{"compound": "Nb3N5", "space_group": "Pnma", "method": "DFT (r2SCAN)", "average volume per atom [Å^3/atom]": 10.0}
{"compound": "BeAl2C2", "space_group": "Pnma", "system": "compare: mixture", "method": "DFT (LDA)", "LDA equilibrium volume [Å^3/atom]": 9.76, "E_f (LDA) [eV/atom]": -0.155}
{"compound": "Pb2MnVO6", "space_group": "Cm", "method": "r²SCAN+U+rVV10", "average volume per atom [Å^3/atom]": 12.2}
{"compound": "NaSrZrSbO6", "space_group": "F-43m", "method": "DFT (r2SCAN)", "formation enthalpy [eV/atom]": -2.69}
{"compound": "CoMnF4", "space_group": "I4_1md", "method": "hybrid DFT (HSE06)", "electronic band gap at the HSE06 level [eV]": 4.60}
{"compound": "WNF3", "space_group": "Cmc2_1", "system": "spin-paired calculation", "method": "r²SCAN+U+rVV10", "theoretical smallest valence-to-conduction band separation at the same k-point [eV]": 1.96}
{"compound": "B2P3", "space_group": "Pm", "method": "r²SCAN+rVV10", "average volume per atom [Å^3/atom]": 13.4}
{"compound": "Cs2UO4", "space_group": "I4/mmm", "method": "DD-r²SCANH with spin-orbit coupling", "bandgap difference (lowest direct − fundamental, DD-r2SCANH) [eV]": 0.43}
{"compound": "BiF5", "space_group": "P4/nbm", "experimental value": "BiF5 (I4/m): highest zone-centre phonon = 618 cm⁻¹ (powder, 293 K, infrared spectroscopy)", "method": "PBEsol, harmonic", "PBEsol frequency of the lowest zone-center optical mode (imaginary given as negative) [1/cm]": -275, "highest zone-centre vibrational frequency in PBEsol neglecting LO–TO splitting [1/cm]": 470, "lowest cell-doubling zone-boundary phonon frequency from PBEsol (imaginary frequencies given as negative) [1/cm]": -198, "most negative phonon frequency (PBEsol, 0 if no imaginary modes) [1/cm]": -275, "maximum lattice vibrational frequency at the PBEsol level [1/cm]": 470}
{"compound": "SbAsP2Se6", "space_group": "P1", "system": "spin-paired calculation", "method": "vdW-DF-cx", "mass per unit volume [g/cc]": 4.90}
{"compound": "SrEu(CO3)2", "space_group": "P3m1", "method": "r²SCAN+rVV10", "mass per unit volume [g/cc]": 4.73, "signed distance to the hull of all other phases (positive above) [meV atom⁻¹]": 36, "E_coh [eV/atom]": 6.13}
{"compound": "KOsF6", "space_group": "R-3", "method": "DFT (PBE)", "formation enthalpy [eV/atom]": -2.18}
{"compound": "BaRuO4", "space_group": "P2_1", "method": "a test of r²SCAN's magnetic order (no splitting calculated)", "average altermagnetic spin splitting (HSE06) [eV]": 0.000}
{"compound": "Sr2ZrTiO6", "space_group": "Fm-3m", "method": "r²SCANh", "formation enthalpy [eV/atom]": -3.52}
{"compound": "1:2 ordered perovskite Ba3CaTa2O9", "method": "DFT (r2SCAN)", "average volume per atom [Å^3/atom]": 14.7}
{"compound": "LiNi2CrO4", "space_group": "P-1", "method": "r²SCAN+U", "mass per unit volume [g/cc]": 5.57, "signed distance to the hull of all other phases (positive above) [meV atom⁻¹]": 38}
{"compound": "NiMn2O5", "space_group": "P-1", "method": "DFT (PBE)", "formation enthalpy [eV/atom]": -1.45}
{"compound": "V3O5F", "space_group": "Pm", "method": "r²SCAN+U+rVV10", "mass per unit volume [g/cc]": 4.59, "signed distance to the hull of all other phases (positive above) [meV atom⁻¹]": -9}
{"compound": "Ni3Fe3Se5S3", "space_group": "Cm", "method": "hybrid DFT (HSE06)", "electronic band gap at the HSE06 level [eV]": 0.00}
{"compound": "V2O5", "space_group": "Fdd2", "experimental value": "V2O5 (Pmmn): formation enthalpy = -373 kcal/mol, or -2.31 eV/atom (298 K)", "method": "DFT (r2SCAN)", "formation enthalpy [eV/atom]": -2.42}
{"compound": "HfNiGe", "space_group": "Pnma", "method": "DFT (r2SCAN)", "shear modulus [GPa]": 95, "E [GPa]": 240}
{"compound": "TaRuP", "space_group": "F-43m", "method": "hybrid DFT (HSE06)", "theoretical bandgap [eV]": 1.24}
{"compound": "Cu2HgHfTe4", "space_group": "P-42m", "method": "HSEsol", "theoretical bandgap [eV]": 1.52}
{"compound": "RbSrCuC4", "space_group": "Pmm2", "method": "hybrid DFT (HSE06)", "average volume per atom [Å^3/atom]": 19.7}